Computed values

Calculations on ordered Ba₀.₅Sr₀.₅I₂ (Pmc2₁) with HSEsol yield a volume of 44.7 Å³ per atom.
With HSE06+D3, we obtain for LiNbSe₂ (P6₃/mmc) a volume of 16.7 Å³ per atom.
Calculations on TiV₂Mo (Fm3̄m) with PBE yield a volume of 14.8 Å³ per atom.
Calculations on AsCl2F (P21/m) with r2SCAN+D4 yield a volume of 26.3 Å³ per atom.
With HSE06, we obtain for Ca₄P₂Te (R3̄m) a volume of 28.5 Å³ per atom.
With r²SCAN, we obtain for YPaPt₂ (Pmma) a volume of 22.2 Å³ per atom.
Calculations on NbBe₅ (P6/mmm) with r²SCAN yield a volume of 9.5 Å³ per atom.
In the lab, MgRh2O4 (Fd-3m) shows a volume of 11.08 Å³/atom (diffraction). With PBE, we obtain for spinel MgRh₂O₄ a volume of 11.4 Å³ per atom.
Calculations on NiCrOF5 (P1) with r2SCAN+U yield a volume of 11.5 Å³ per atom.
In the lab, Fe3O4 (Fd-3m) shows a volume of 10.56 Å³/atom (diffraction). Calculations on Fe3O4 (Imma) with r2SCAN+U yield a volume of 10.9 Å³ per atom.
As measured, NaMnF4 (P21/c) has a volume of 12.78 Å³/atom (diffraction). Calculations on NaMnF₄ (P1̄) with PBE yield a volume of 14.4 Å³ per atom.
Calculations on LiSiB (Pnma) (spin polarization neglected) with r²SCAN yield a volume of 10.6 Å³ per atom.
With r²SCAN, we obtain for Cs2CoH7 (Imm2) a volume of 17.7 Å³ per atom.
With r²SCAN, we obtain for ErZnF₅ (C2/c) a volume of 14.2 Å³ per atom.
Calculations on Cs₃Ag₃Bi₂ (P3̄m1) with r2SCAN+rVV10 yield a volume of 40.2 Å³ per atom.
With r2SCAN+rVV10, we obtain for NaPdBr₄ (P2₁/c) a volume of 26.6 Å³ per atom.
Calculations on LiPF6 (Fm-3m) with PBE0 yield a volume of 12.2 Å³ per atom.
With r2SCAN+rVV10, we obtain for lithium tetrathioantimonate (Li₃SbS₄) (Pban) a volume of 20.8 Å³ per atom.
With r²SCAN, we obtain for ThPa₈Co₆ (R3̄) a volume of 19.4 Å³ per atom.
Calculations on potassium triborate (KB₃O₅) (Pmc2₁) with HSE06 yield a volume of 15.8 Å³ per atom.
Measurements on NaBiF6 (R-3) find a volume of 16.36 Å³/atom (diffraction). Calculations on sodium hexafluorobismuthate (NaBiF₆) (R3̄) with r²SCAN yield a volume of 15.7 Å³ per atom.
With PBEsol, we obtain for MnFeS₂ (Pccm) a volume of 16.2 Å³ per atom.
Calculations on Sr2HfZrO6 (Fm-3m) with r²SCAN yield a volume of 14.1 Å³ per atom.
Calculations on Rh2ZrAl (Fm-3m) with r²SCAN yield a volume of 15.6 Å³ per atom.